## tetragonal TaNbSn (space group I4mm, #107)
DFT (r2SCAN) results
shear modulus of elasticity: 88.6 GPa
Young's modulus of elasticity: 226 GPa
Poisson ratio: 0.28
theoretical density: 11.4 g/cm^3
bulk modulus under hydrostatic loading: 170 GPa
universal anisotropy factor AU: 0.22

## monoclinic Rh2SiSb (space group P21/m, #11)
DFT (r2SCAN) results
shear modulus of elasticity: 78.2 GPa
Young's modulus of elasticity: 203 GPa
Poisson ratio: 0.30
theoretical density: 9.01 g/cm^3
bulk modulus under hydrostatic loading: 168 GPa
universal anisotropy factor AU: 0.49

## monoclinic Ba3PdIn3 (space group C2/m, #12)
DFT (r2SCAN) results
shear modulus of elasticity: 10.2 GPa
Young's modulus of elasticity: 27.3 GPa
Poisson ratio: 0.33
theoretical density: 5.79 g/cm^3
bulk modulus under hydrostatic loading: 26.6 GPa
universal anisotropy factor AU: 1.6

## orthorhombic Ni2PtS4 (space group Imma, #74)
DFT (r2SCAN) results
shear modulus of elasticity: 48.0 GPa
Young's modulus of elasticity: 124 GPa
Poisson ratio: 0.30
theoretical density: 6.47 g/cm^3
bulk modulus under hydrostatic loading: 102 GPa
universal anisotropy factor AU: 0.03

## monoclinic ordered AgGaTe1.5Se0.5 (space group C2, #5)
r²SCAN+rVV10 results
shear modulus of elasticity: 17.1 GPa
Young's modulus of elasticity: 46.2 GPa
Poisson ratio: 0.35
theoretical density: 5.92 g/cm^3
bulk modulus under hydrostatic loading: 51.4 GPa
universal anisotropy factor AU: 0.82

## trigonal CaZrTeO6 (space group P312, #149)
DFT (r2SCAN) results
shear modulus of elasticity: 49.9 GPa
Young's modulus of elasticity: 129 GPa
Poisson ratio: 0.29
theoretical density: 4.78 g/cm^3
bulk modulus under hydrostatic loading: 90.6 GPa
universal anisotropy factor AU: 0.78

## tetragonal Pb2MnReO6 (space group I4mm, #107)
r²SCAN+U results
shear modulus of elasticity: 33.4 GPa
Young's modulus of elasticity: 87.1 GPa
Poisson ratio: 0.31
theoretical density: 8.96 g/cm^3
bulk modulus under hydrostatic loading: 68.2 GPa
universal anisotropy factor AU: 1.2

## SrIr2 (space group Fd-3m)
DFT (r2SCAN) results
shear modulus of elasticity: 60.6 GPa
Young's modulus of elasticity: 162 GPa
Poisson ratio: 0.33
theoretical density: 13.7 g/cm^3
bulk modulus under hydrostatic loading: 160 GPa
universal anisotropy factor AU: 0.04
expt.: bulk modulus 148.7 GPa (cubic Laves phase C15 (MgCu2 type))

## Nb4CoAs (space group P4/mcc)
DFT (r2SCAN) results
shear modulus of elasticity: 103 GPa
Young's modulus of elasticity: 264 GPa
Poisson ratio: 0.28
theoretical density: 8.58 g/cm^3
bulk modulus under hydrostatic loading: 198 GPa
universal anisotropy factor AU: 0.00

## CuZnCr4Te8 (space group F-43m)
r²SCAN+rVV10 results
shear modulus of elasticity: 23.2 GPa
Young's modulus of elasticity: 61.8 GPa
Poisson ratio: 0.34
theoretical density: 6.35 g/cm^3
bulk modulus under hydrostatic loading: 62.4 GPa
universal anisotropy factor AU: 0.00

## AlTiO3 (space group P1)
r²SCAN+U results
shear modulus of elasticity: 111 GPa
Young's modulus of elasticity: 286 GPa
Poisson ratio: 0.29
theoretical density: 4.23 g/cm^3
bulk modulus under hydrostatic loading: 226 GPa
universal anisotropy factor AU: 0.36

## hexagonal PrCd3P3 (space group P63/mmc, #194)
DFT (r2SCAN) results
shear modulus of elasticity: 35.3 GPa
Young's modulus of elasticity: 90.2 GPa
Poisson ratio: 0.28
theoretical density: 5.61 g/cm^3
bulk modulus under hydrostatic loading: 66.9 GPa
universal anisotropy factor AU: 0.36